Simulation summary

DFT-PBEsol run on Pb4CdSe2Te3 (R3m, no. 160) (remark: without LO-TO splitting) finished: highest optical phonon frequency at Γ = 140 cm^-1
r²SCAN+D3(BJ) run on N2O (Pnma, no. 62), at 1 GPa (remark: without LO-TO splitting) finished: highest optical phonon frequency at Γ = 2343 cm^-1
PET-OMat-S (machine-learned potential) run on Ca2FeO2F2 (I4/mmm, no. 139) (remark: without LO-TO splitting) finished: highest optical phonon frequency at Γ = 586 cm^-1
r²SCAN+rVV10 run on GeAs4STe6 (P-3m1, no. 164) (remark: without LO-TO splitting) finished: highest optical phonon frequency at Γ = 236 cm^-1
DFT-r2SCAN run on LaYPt2 (Amm2, no. 38), +1.6% biaxial strain in the (001) plane (remark: without LO-TO splitting) finished: highest optical phonon frequency at Γ = 152 cm^-1
PET-OMAD-S (machine-learned potential) run on V4CrFe (P4/mmm, no. 123), +2% biaxial strain in the (001) plane, other dimensions held (remark: without LO-TO splitting) finished: highest optical phonon frequency at Γ = 307 cm^-1
PET-MAD-S 1.6+D3(BJ) (machine-learned potential) run on AgInCl4 (I-4), at 6 GPa (remark: without LO-TO splitting) finished: highest optical phonon frequency at Γ = 346 cm^-1
r²SCAN+rVV10 run on TiMnTe4 (P-3m1, no. 164), at 2 GPa (remark: without LO-TO splitting) finished: highest optical phonon frequency at Γ = 284 cm^-1
r²SCAN+D3(BJ) run on ordered Zr0.5Ti0.5S3 (Pm, no. 6) (remark: without LO-TO splitting) finished: highest optical phonon frequency at Γ = 576 cm^-1
DFT-r2SCAN run on monoclinic NiWO4, +1.5% biaxial strain in the (010) plane (remark: not the ground state; without LO-TO splitting) finished: highest optical phonon frequency at Γ = 864 cm^-1 [lab value: unstrained NiWO4 (P2/c): highest zone-centre phonon 887 cm⁻¹ (powder, Raman scattering)]
EAM (force field) run on Ti5Al2 (C2/m, no. 12), at 12 GPa (remark: doubtful: it relaxed to a cell whose proportions differ from the given one's by over 8%; without LO-TO splitting) finished: highest optical phonon frequency at Γ = 439 cm^-1
PET-OMAD-S (machine-learned potential) run on BaCuSi2 (R-3m, no. 166) (remark: without LO-TO splitting) finished: highest optical phonon frequency at Γ = 280 cm^-1
DFT-HSE06 run on orthorhombic AgAlO2 (remark: without LO-TO splitting) finished: highest optical phonon frequency at Γ = 866 cm^-1 [lab value: AgAlO2 (3-layer polytype, R-3m): highest zone-centre phonon 711 cm⁻¹ (powder, Raman)]
DFT-HSE06 run on Te (P3_121, no. 152), +1% uniaxial strain along [0001] (remark: without LO-TO splitting) finished: highest optical phonon frequency at Γ = 155 cm^-1 [lab value: unstrained Te (P3121): highest zone-centre phonon 141.2 cm⁻¹ (powder, Raman)]
DFT-PBEsol run on YZnPO (P4/nmm, no. 129) (remark: without LO-TO splitting) finished: highest optical phonon frequency at Γ = 524 cm^-1
PET-OMat-S (machine-learned potential) run on Li3NbSeTe3 (R3m, no. 160) (remark: without LO-TO splitting) finished: highest optical phonon frequency at Γ = 301 cm^-1
DFT-r2SCAN run on TlVF6 (R-3m, no. 166), on the lattice of TlTaF6 (remark: without LO-TO splitting) finished: highest optical phonon frequency at Γ = 657 cm^-1
AIREBO (force field) run on C (Fd-3m), +2.25% shear strain between [001] and [110] (remark: without LO-TO splitting) finished: highest optical phonon frequency at Γ = 1661 cm^-1 [lab value: unstrained C (diamond, Fd-3m): highest zone-centre phonon 1332 cm⁻¹ (single crystal, T2g, Raman)]
DFT-PBEsol run on Pt2B (P6_3/mmc, no. 194), +2.25% shear strain between [0001] and [11-20] (remark: without LO-TO splitting) finished: highest optical phonon frequency at Γ = 549 cm^-1
DFT-PBEsol run on Sr2CaTe3 (P-3m1, no. 164) (remark: without LO-TO splitting) finished: highest optical phonon frequency at Γ = 198 cm^-1
DFT-r2SCAN run on K2Na2OSe (P4mm, no. 99), +0.8% biaxial strain in the (100) plane (remark: without LO-TO splitting) finished: highest optical phonon frequency at Γ = 260 cm^-1
DFT-r2SCAN run on RbK4CuO2S (P4/mmm, no. 123) (remark: without LO-TO splitting) finished: highest optical phonon frequency at Γ = 642 cm^-1
r²SCAN+rVV10 run on ZrPt2S2Te4 (P3m1, no. 156), at 1 GPa (remark: without LO-TO splitting) finished: highest optical phonon frequency at Γ = 301 cm^-1
DFT-PBEsol run on CsAgH3 (I4/mmm, no. 139) (remark: without LO-TO splitting) finished: highest optical phonon frequency at Γ = 1647 cm^-1